Simulation summary

Crystal	Space group	Case	Theory	Volume [Å³/atom]	measured
LiGaGe<sub>2</sub>O<sub>6</sub>	C2/c	-	r2SCAN+U	10.6	-
ScIn<sub>3</sub>S<sub>6</sub>	I4<sub>1</sub>/amd	-	r2SCAN	23.7	-
TeSeO<sub>4</sub>	Ima2	-	HSE06	16.2	TeSeO4 (P1): volume = 15.14 Å³/atom (diffraction)
NaAg2GaF6	P21/c	-	r2SCAN0	12.8	-
Ag2MgGeS4	I-4	-	HSE06	22.6	-
K<sub>2</sub>AgNbS<sub>4</sub>	Fddd	-	r2SCAN+rVV10	26.9	volume = 27.62 Å³/atom (diffraction)
BaZnGeSe<sub>4</sub>	Ama2	-	r2SCAN	29.3	-
BiInO<sub>2</sub>	P6<sub>3</sub>/mmc	-	r2SCANh	16.6	-
Sr2VCl6	P21/c	-	r2SCAN	25.3	-
BaMg<sub>4</sub>Pb<sub>2</sub>	P4<sub>2</sub>/mnm	treated as non-magnetic	r2SCAN	28.5	-
As<sub>4</sub>Se<sub>5</sub>	P2<sub>1</sub>	-	r2SCAN+rVV10	28.3	-
PbZrO<sub>4</sub>	P2/c	-	HSEsol	12.7	-
Sr3Ga2O6	R-3m	-	r2SCAN	16.2	-
Y<sub>3</sub>Zr<sub>2</sub>N<sub>4</sub>	C2/m	-	r2SCAN	15.3	-
TbMn<sub>4</sub>Al<sub>8</sub>	I4/mmm	-	r2SCAN	15.5	-
NaPd<sub>6</sub>PuO<sub>8</sub>	Pm-3	-	r2SCAN	12.1	-
ZnCrO4	Cmcm	-	r2SCAN	11.9	-
ScPtCu<sub>2</sub>	I4/mmm	-	r2SCAN	14.4	-
TlHClF	Ima2	-	HSE06+D3	21.3	-
Mn<sub>2</sub>Fe<sub>3</sub>Ge	I4<sub>1</sub>/amd	-	r2SCAN	12.7	-
RbH<sub>3</sub>P<sub>2</sub>O<sub>6</sub>	P-1	-	r2SCAN+rVV10	12.8	-
CuHgTeI	Pmma	-	r2SCAN	31.8	-
HfSnO<sub>4</sub>	Cmmm	-	HSEsol	12.1	-
CaCd<sub>4</sub>Te<sub>5</sub>	I-4m2	-	r2SCAN+rVV10	36.3	-